Simulation summary

Task: estimate the PBE+D3(BJ) result for WSSe [P-6m2] (at 1 GPa).
Answer: volume 18 Å3/atom

Task: estimate the HSE06@PBE result for aluminium tantalate (AlTaO4) [Cmc2_1].
Answer: calculated lowest direct band-gap energy E_dir 5.103 eV

Task: estimate the PBE result for Al2NbNi [I-4m2] (+3% biaxial strain in the (001) plane) (remark: without LO-TO splitting).
Answer: ω_max(Γ) 354 cm^-1

Task: estimate the HSEsol result for CdCsF4Li [P4/mmm].
Answer: calculated lowest direct band-gap energy E_dir 5.775 eV

When unstrained Mo6PbS8 (R-3) is measured, the volume is 18.63 Å³/atom (diffraction).
Task: estimate the GFN1-xTB (tight binding) result for Mo6PbS8 [R-3] (-1.2% biaxial strain in the (0001) plane).
Answer: volume 19 Å3/atom

Q: What does PBEsol give for AsGa3PSb [Imm2]?
A: The B0 is 66 GPa.

Task: estimate the r²SCAN result for CMo3N3Ti [P3m1] (-2.25% biaxial strain in the (11-20) plane).
Answer: strain component in the direction normal to (11-20) 1.655 %

Task: estimate the MACE-MPA-0 (machine-learned potential) result for HfLi8O6 [R-3] (-0.8% biaxial strain in the (0001) plane).
Answer: E_strained − E_unstrained 0.786 meV/atom and mean in-plane stress σ∥ (positive = tensile) -1.750 GPa

Experimentally, Ag (P63/mmc) has a volume of 18.04 Å³/atom (diffraction).
Q: What does PET-OMat-S (machine-learned potential) give for 4H-elemental silver?
A: The volume is 18 Å3/atom.

Q: What does PBEsol give for BaO6SrTiZr [Pmm2]?
A: The density is 5.697 g/cm³, the mean distance to the closest neighbouring atom is 2.105 Å, the lattice parameter along the a axis is 5.686 Å, the lattice constant b is 5.695 Å, the lattice parameter c is 4.141 Å and the average nearest-neighbor distance at the 6-coordinate Zr site is 2.077 Å.

Q: What does r²SCAN give for a 2D slab of S8Sn3Zr?
A: The EA is 5.8 eV.

Task: estimate the r²SCAN result for SnWO5 [Cm] (at 10 GPa).
Answer: lattice parameter along the a axis 12.30 Å, lattice constant b 6.986 Å, lattice parameter c 7.047 Å, density 7.639 g/cm³, mean distance to the closest neighbouring atom 1.907 Å and shortest bond length from W to its first coordination sphere 1.833 Å

Task: estimate the PBE result for Mg2O6SiTi [R3].
Answer: lowest optical phonon frequency at Γ (imaginary shown as negative) 230.5 cm^-1, direction-averaged optical dielectric constant 4.053, zero-frequency electronic refractive index (directional average) 2.013 and optical birefringence (extraordinary minus ordinary) -0.197

Q: What does vdW-DF2 give for MoS2Se2Sn [P3m1] (remark: doubtful)?
A: The DOS near EF (about ±0.2 eV) is 0.277 states/eV per atom.

Task: estimate the r²SCAN result for FeMg3O8Si2 [Pmc2_1] (+1% biaxial strain in the (001) plane).
Answer: lattice parameter along the a axis 6.077 Å, lattice constant b 4.797 Å, lattice parameter c 10.15 Å, density 3.514 g/cm³, mean distance to the closest neighbouring atom 1.759 Å and shortest bond length from Mg to its first coordination sphere 2.043 Å

Q: What does PBEsol give for CrCuSeTe [P3m1] (-0.8% uniaxial strain along [0001])?
A: The lattice parameter along the a axis is 3.892 Å, the lattice parameter c is 5.689 Å, the density is 7.167 g/cm³, the mean distance to the closest neighbouring atom is 2.631 Å, the shortest bond length from Te to its first coordination sphere is 2.698 Å and the distance from tellurium to the furthest atom in its first coordination sphere is 2.705 Å.

Task: estimate the PBE result for a 2D slab of HfS2Se2Sn (+1.5% uniaxial strain in its plane, at right angles to a shortest lattice vector) (remark: doubtful).
Answer: work function 5.9 eV

Measurements on Cu (Fm-3m) find a shear modulus of 48.3 GPa (293 K, 99.9% purity), a Young's modulus of 120 GPa (hard drawn), a C11 of 176.2 GPa (single crystal, extrapolated to 0 K), a C12 of 125 GPa (single crystal, 0 K) and a C44 of 75.4 GPa (at room temperature, by averaging published measurements, on single crystals).
Q: What does GFN1-xTB (tight binding) give for copper (Cu)?
A: The shear modulus (VRH average) is 18.67 GPa, the VRH-averaged elastic modulus E is 51.55 GPa, the elastic stiffness constant C11 is 87.10 GPa, the elastic stiffness constant C12 is 64.51 GPa and the elastic stiffness constant C44 is 26.13 GPa.

As measured, unstrained CdF2 (cubic fluorite, Fm-3m) has a band gap of 8.0 eV.
Q: What does HSE06@PBE give for fluorite CdF2 [Fm-3m] (+1.6% biaxial strain in the (111) plane)?
A: The calculated band-gap energy is 4.9 eV.

Measurements on MgSiO3 (enstatite, Pbca) find a band gap of 8.8 eV (300 K, normal-incidence specular reflectance).
Q: What does HSE06@PBE give for high-temperature clinoenstatite (magnesium metasilicate)?
A: The calculated band-gap energy is 6.5 eV.

In the lab, ZrS (P4/nmm) shows a volume of 19.88 Å³/atom (diffraction).
Task: estimate the PET-OMat-S (machine-learned potential) result for zirconium monosulfide (ZrS) [P6_3/mmc].
Answer: volume 18 Å3/atom

Q: What does LDA+U give for HfO8TiV2 [Cm]?
A: The net spin moment is 0.2 Bohr magnetons per atom.

In the lab, unstrained CuGdSn (P63mc) shows an ordered moment of 6 μB (polycrystal, for Gd, 4 K, neutron powder diffraction).
Task: estimate the PBE result for CuGdSn [P6_3mc] (+1% uniaxial strain along [1-100]).
Answer: maximum site-projected spin moment 6.806 μB, E_strained − E_unstrained 0.693 meV/atom and σ_uniaxial (tensile > 0) 1.136 GPa

Task: estimate the rev-vdW-DF2 result for S4Se4Sn2TiZr [P3m1].
Answer: volume 24 Å3/atom

Q: What does r²SCAN give for Mo2O12TeW [P4] (-0.75% biaxial strain in the (100) plane) (remark: doubtful)?
A: The electron effective mass is 0.26 m₀.

Task: estimate the PET-OMAD-S (machine-learned potential) result for A15 GeV3 [Pm-3n].
Answer: lowest optical phonon frequency at Γ (imaginary shown as negative) 136.5 cm^-1

Task: estimate the SevenNet-0+D3(BJ) (machine-learned potential) result for Cl2OSr2 [Cmmm] (remark: without LO-TO splitting).
Answer: ω_max(Γ) 402 cm^-1

Task: estimate the AM05 result for ordered Cd0.25Zn0.75O [P3m1].
Answer: volume 13 Å3/atom

In experiments on SiO2 (phase not stated), the band gap is 9.0 eV (indirect).
Task: estimate the mBJ result for fluorite-type silicon dioxide.
Answer: calculated band-gap energy 3.5 eV

Q: What does Stillinger-Weber (force field) give for ordered ZnSe0.5S0.5 [P3m1]?
A: The volume is 21 Å3/atom.

Q: What does LDA give for Co2NiW3 [P-3m1]?
A: The DOS near EF (about ±0.2 eV) is 0.884 states/eV per atom.

In experiments on unstrained Ba2Mn2OSb2 (P63/mmc), a = 4.703, c = 19.94 Å (295 K, powder X-ray diffraction).
Task: estimate the PBE result for Ba2Mn2OSb2 [P6_3/mmc] (-1% uniaxial strain along [0001]).
Answer: lattice parameter along the a axis 4.753 Å, lattice parameter c 19.91 Å, density 5.491 g/cm³, mean distance to the closest neighbouring atom 2.569 Å, shortest bond length from O to its first coordination sphere 2.005 Å and distance from oxygen to the furthest atom in its first coordination sphere 2.005 Å